First-principles data

Fe3Ge3Hf2Ru3Ti (Imm2, No. 44) was studied in PBEsol (remark: without LO-TO splitting), where its maximum zone-center phonon frequency (no LO-TO splitting) equals 285 cm^-1.

In2P2Sr (R-3m, No. 166) was studied in r2SCAN+SOC, where its formation energy from the elements equals -0.8 eV atom⁻¹.

Ag3SnF7 (Cm) was studied in r2SCAN+rVV10, where its CBM effective mass equals 0.49 m_e.

NZr2 (I41/amd, No. 141) was studied in LDA, where its N(E) within ~0.2 eV of EF equals 0.420 states/eV per atom.

Tl2SbBi (I-42d) was studied in PBEsol, where its N(E) within ~0.2 eV of EF equals 0.188 states/eV per atom.

Cl6KLiPd (P312, No. 149) (-2.4% equibiaxial strain in (11-20)) was studied in PBEsol, where its mean atomic volume equals 26 Å³ per atom.

Within PBEsol, Mn2Mo (I4/mmm, No. 139) is found to have a frequency of the lowest Γ-point optical mode (negative values denote imaginary frequencies) of 174.5 cm^-1.

HgS4Se4Zn7 (P3m1, No. 156) was studied in r²SCAN (remark: without LO-TO splitting), where its maximum zone-center phonon frequency (no LO-TO splitting) equals 334 cm^-1.

Ga5IrTi (P4/mmm, No. 123) was studied in HSE06, where its formation energy from the elements equals -0.4 eV atom⁻¹.

Within HSE06, Hf2IrSi2 (Immm, No. 71) is found to have a formation energy from the elements of -1.0 eV atom⁻¹.

CrNbO6Sr2 (C2/m, No. 12) (under 2 GPa pressure) was studied in PBEsol (remark: not the ground state), where its calculated E_gap equals 0.4 eV. In the lab, CrNbO6Sr2 (Fm-3m) at ambient pressure shows a band gap of 2.36 eV (diffuse reflectance).

As2BiGa4P (I-4, No. 82) (+1.6% equibiaxial strain in (110)) was studied in PET-OMat-S (machine-learned potential), where its strain energy Es equals 4.885 meV atom⁻¹ and its half-trace of the in-plane stress tensor (compression negative) equals 1.858 GPa.

Within PBEsol, AlC2SnTi4 (P-6m2, No. 187) is found to have a N(E) within ~0.2 eV of EF of 0.353 states/eV per atom.

Within HISS, Al2InN5Sc2 (C2/m, No. 12) (-1% equibiaxial strain in (001)) is found to have a calculated smallest direct gap of 3.896 eV.

Within PBEsol, Au2CuIn (P4/mmm, No. 123) is found to have a formation energy from the elements of -0.1 eV atom⁻¹.

HgSe3Zn2 (I212121, No. 24) was studied in OFR2, where its N(E) within ~0.4 eV of EF equals 0.066 states/eV per atom.

Within EAM (force field), Ag4Ni (Fmmm, No. 69) is found to have a highest Γ-point phonon frequency of the simulation cell of 203.7 cm^-1.

AgNaO2 (C2/c, No. 15) was studied in r2SCAN+D4, where its mean atomic volume equals 15 Å³ per atom.

Within SevenNet-l3i5 (machine-learned potential), Rh2In2Sn (P-3m1) (-3% biaxial strain in the (0001) plane) is found to have a frequency of the lowest Γ-point optical mode (negative values denote imaginary frequencies) of 95.42 cm^-1.

AlLaLi2O4 (I-42m, No. 121) (+2.4% equibiaxial strain in (110)) was studied in PBEsol, where its strain energy Es equals 6.252 meV atom⁻¹ and its half-trace of the in-plane stress tensor (compression negative) equals 3.587 GPa.

Within TM, ordered Ta0.5Nb0.5 (Fd-3m, No. 227) is found to have a formation energy from the elements of 0.0 eV atom⁻¹.

Ag2ZnPbTe4 (I-42m) was studied in PBEsol, where its N(E) within ~0.2 eV of EF equals 0.359 states/eV per atom, its Hill shear modulus equals 11.63 GPa, its VRH Young's modulus equals 32.12 GPa, its elastic constant C11 equals 54.99 GPa, its elastic constant C12 equals 39.29 GPa and its elastic constant C13 equals 40.60 GPa.

Ag2Al3Ba (P6/mmm, No. 191) was studied in r²SCAN, where its 300 K lattice-scattering resistivity in the basal plane equals 19.38 μΩ-cm, its c-axis ρe-ph at room temperature equals 12.77 μΩ-cm, its electron-phonon coupling constant λ equals 0.376 and its electron MFP at room temperature equals 10.60 nm.

BrI (P21/c, No. 14) was studied in rVV10, where its calculated density equals 4.700 g cm⁻³, its mean distance to the closest neighbouring atom equals 2.688 Å, its length of lattice vector a equals 12.09 Å, its b-axis length equals 4.368 Å, its lattice parameter c equals 12.78 Å and its β (conventional cell) equals 120.0 °. Experiment gives BrI (orthorhombic, Cmc21) a density of 4.3 g/cm³ (298 K).

Au3H3La3P2Sb (R3, No. 146) was studied in HSEsol, where its highest Γ-point phonon frequency of the simulation cell equals 1253 cm^-1.

Within LDA, NbRuNiAl (I-4m2) (at 4 GPa) is found to have a N(E) within ~0.2 eV of EF of 0.664 states/eV per atom and an average Fermi velocity of 2.413 10⁵ m/s.

In3V4 (P6/mmm, No. 191) (same cell size and shape as Ti4In3) was studied in PBEsol, where its N(E) within ~0.2 eV of EF equals 1.137 states/eV per atom.

chalcopyrite As2CdGe (I-42d, No. 122) (uniaxial [110] strain of +1.5%) was studied in SCAN, where its strain energy Es equals 1.315 meV atom⁻¹ and its uniaxial stress (tension positive) equals 1.169 GPa.

Within r²SCAN, ordered In0.5Al0.5N (R-3m, No. 166) (+3.6% equibiaxial strain in (0001)) is found to have a frequency of the lowest Γ-point optical mode (negative values denote imaginary frequencies) of 171.5 cm^-1.

Ru2Si3 (I4/mmm, No. 139) was studied in SevenNet-l3i5 (machine-learned potential), where its formation energy from the elements equals -0.5 eV atom⁻¹.

Within r²SCAN, Al4NiRu3 (Pmmm, No. 47) is found to have a bulk resistivity at room temperature of 9 μΩ-cm.

chalcopyrite AgGaS2 (I-42d, No. 122) (-4.5% equibiaxial strain in (001)) was studied in r²SCAN, where its strain energy Es equals 18.70 meV atom⁻¹ and its half-trace of the in-plane stress tensor (compression negative) equals -3.206 GPa.